Calculated properties

Q: What does DFT-r2SCAN give for TlCu2O2 (Pbcm)?
A: The maximum local magnetic moment is 0.57 μB, the magnetization is 0.00 T and the FM stabilisation energy against the most favourable competing order is -4 meV per magnetic atom.

Task: estimate the DFT-r2SCAN result for the Li₃Ga₂ (011̄5) surface (R3̄m, no. 166).
Answer: work function Φ 3.33 eV

Task: estimate the DFT-r2SCAN result for BaHgO₂ (R3̄m, no. 166).
Answer: mean atomic volume 23.8 Å³/atom
When BaHgO2 (P6322) is measured, the volume is 20.59 Å³/atom (diffraction).

Task: estimate the r2SCAN+rVV10 result for the (10-1) surface of Y2GaSn (P21/m).
Answer: work function Φ 2.81 eV

Q: What does DFT-r2SCAN give for the (31-1) surface of ZrSi2O6 (C2/c)?
A: The surface energy σ is 1.28 J/m².

Q: What does DFT-r2SCAN give for the CaYAlO₄ (001) surface (Cmcm, no. 63) (remark: may be polar)?
A: The surface energy σ is 3.09 J/m².

Task: estimate the DFT-r2SCAN result for TbAg₈Al₄ (I4/mmm, no. 139).
Answer: D_calc 7.91 g/cm^3, energy relative to the most stable decomposition products 136 meV atom⁻¹ and Fermi-level density of states 0.44 per eV per atom

Task: estimate the DFT-r2SCAN result for the HfTiN (101̄2) surface (P3̄m1, no. 164).
Answer: surface energy σ 1.78 J/m²

Task: estimate the DFT (LDA) result for the (10-11) surface of Ti3AlC2 (P63/mmc).
Answer: surface energy σ 2.59 J/m²

Task: estimate the r2SCAN+rVV10 result for Ag₂CuTaTe₄ (P4̄2m, no. 111).
Answer: mean atomic volume 29.7 Å³/atom

Q: What does r2SCAN+rVV10 give for NbOBr2Cl (C2)?
A: The modulus of elasticity in shear is 11 GPa and the Young's modulus (Y) is 28 GPa.

Q: What does HSEsol give for In2SnS (I-42d)?
A: The magnetic moment per atom is 0.00 μB/atom.